Calculated properties

HSEsol run on cubic perovskite BaTiO3 finished: bulk elastic modulus = 199 GPa; vs expt.: bulk modulus 200 GPa (cubic perovskite)
evGW0 run on K2Au2SnS4 (P-1), cell and ions relaxed in r2SCAN+rVV10 finished: calculated E_g (direct) = 3.68 eV
HSEsol run on Ti3SiC2 (P63/mmc) finished: lattice constant a = 3.029 angstrom, lattice constant c = 17.508 angstrom; vs expt.: a = 3.068 Å
optB88-vdW run on K2SiO3 (P21/c) finished: calculated electronic band gap = 3.91 eV
vdW-DF-cx run on LiNiPO4 (Pnma) finished: lattice constant a = 9.969 angstrom, b lattice parameter = 5.840 angstrom, lattice constant c = 4.684 angstrom; vs expt.: a = 10.032, b = 5.852, c = 4.678 Å (olivine, powder XRD, on the paper's own axes)
vdW-DF3-opt2 run on LiYF4 (I41/a) finished: bulk elastic modulus = 85 GPa; vs expt.: bulk modulus 80 GPa (equation-of-state fit to experimental data)
HSEsol run on InP finished: rigidity modulus μ of the isotropic aggregate = 36.6 GPa, orientation-averaged Young's modulus = 94.3 GPa, Poisson's ratio of a randomly oriented polycrystal = 0.288, elastic stiffness coefficient c11 = 106 GPa, elastic stiffness coefficient c12 = 58.2 GPa, elastic stiffness coefficient c13 = 58.2 GPa; vs expt.: shear modulus 34.3 GPa (isotropic average of measured elastic constants), Young's modulus 89 GPa, Poisson's ratio 0.292 (isotropic average of measured elastic constants), C11 102.2 GPa (zinc blende, 300 K), C12 57.6 GPa (single crystal, 298 K)
LAK run on hP12-WB2 (P63/mmc) finished: bulk elastic modulus = 328 GPa; vs expt.: bulk modulus 349 GPa (powder, ultrasonic)
r2SCAN run on bixbyite In2O3 finished: bulk elastic modulus = 168 GPa; vs expt.: bulk modulus 184 GPa (powder, synchrotron XRD in diamond anvil cell at room temperature)
PBE run on Na2O (Fm-3m) finished: calculated E_g (direct) = 1.89 eV
revPBE run on L12 FePd3 (Pm-3m) finished: lattice constant a = 3.916 angstrom; vs expt.: a = 3.848 Å (L1_2)
OFR2 run on LuCoC2 (Amm2) finished: lattice constant a = 3.419 angstrom, b lattice parameter = 4.445 angstrom, lattice constant c = 5.898 angstrom; vs expt.: a = 3.421, b = 4.488, c = 5.989 Å (295 K, powder X-ray diffraction, on the paper's own axes)
revPBE run on A15 V3Ge finished: enthalpy of formation = -0.32 eV atom⁻¹; vs expt.: formation enthalpy -141.2 kJ/mol (cubic, 298 K)
vdW-DF3-opt2 run on rock-salt SrSe (Fm-3m) finished: lattice constant a = 6.228 angstrom; vs expt.: a = 6.226 Å (B1)
r2SCAN+rVV10 run on EuB6 (Pm-3m) finished: average volume per atom = 10.2 Å^3/atom; vs expt.: volume 10.51 Å³/atom (diffraction)
G₀W₀@HSE06 run on chalcopyrite AgAlSe2, geometry optimized with r2SCAN finished: calculated E_g (direct) = 2.84 eV; vs expt.: band gap 2.5 eV
RPBE run on alpha-MnMoO4 finished: calculated E_g (direct) = 1.79 eV
HSEsol run on Gd2CuO4 (I4/mmm) finished: calculated electronic band gap = 2.37 eV; vs expt.: optical gap 1.36 eV
PBEsol run on sulvanite Cu3VS4 (remark: without LO-TO splitting) finished: highest Γ-point phonon frequency = 451 cm-1
r2SCANh run on hexagonal CrSi2 finished: calculated electronic band gap = 1.23 eV; vs expt.: band gap 0.35 eV (C40, thermal gap, resistivity and Hall effect)
CAM-B3LYP run on CsTa3O6(SeO3)2 (P-3m1), geometry optimized with r2SCAN finished: calculated electronic band gap = 7.30 eV
PBEsol run on Nowotny–Juza LiZnN finished: enthalpy of formation = -0.35 eV atom⁻¹; vs expt.: formation enthalpy -137 kJ/mol (powder, high-temperature oxide melt drop solution calorimetry)
r2SCAN run on orthorhombic Ni2Si finished: rigidity modulus μ of the isotropic aggregate = 72.1 GPa, orientation-averaged Young's modulus = 194 GPa, Poisson's ratio of a randomly oriented polycrystal = 0.349, elastic stiffness coefficient c11 = 251 GPa, elastic stiffness coefficient c12 = 163 GPa, elastic stiffness coefficient c13 = 156 GPa; vs expt.: Young's modulus 160.88 GPa
OFR2 run on Heusler Pd2MnSn finished: lattice constant a = 6.339 angstrom; vs expt.: a = 6.38 Å (L21, 298 K)
PBEsol run on grossular (Ca3Al2Si3O12) finished: enthalpy of formation = -3.13 eV atom⁻¹; vs expt.: formation enthalpy -6636.3 kJ/mol, or -3.439 eV/atom (grossular, 298.15 K)
r2SCAN0 run on Sr-åkermanite (Sr2MgSi2O7) finished: calculated electronic band gap = 7.49 eV; vs expt.: optical gap 7.0 eV (roughly, between 10 K and room temperature, from the excitation spectra of Eu²⁺)
revPBE run on NaSi3BO8 (P-1) finished: average volume per atom = 12.2 Å^3/atom; vs expt.: volume 11.33 Å³/atom (diffraction)
BEEF-vdW run on hcp Dy finished: lattice constant a = 3.611 angstrom, lattice constant c = 5.628 angstrom; vs expt.: a = 3.59, c = 5.647 Å
MACE-MPA-0 (a learned potential that was trained on PBE), at its own relaxed structure and not DFT's run on claudetite I (As2O3) finished: average volume per atom = 18.5 Å^3/atom; vs expt.: volume 15.41 Å³/atom (diffraction)
PBEsol run on chalcopyrite LiGaTe2 finished: average volume per atom = 29.3 Å^3/atom
r2SCAN run on Ba2GdInSe5 (Cmc21) finished: average volume per atom = 30.9 Å^3/atom; vs expt.: volume 29.57 Å³/atom (153 K, diffraction)
rev-vdW-DF2 run on AgAsSe2 (R-3m) finished: average volume per atom = 21.4 Å^3/atom; vs expt.: volume 22.54 Å³/atom (diffraction)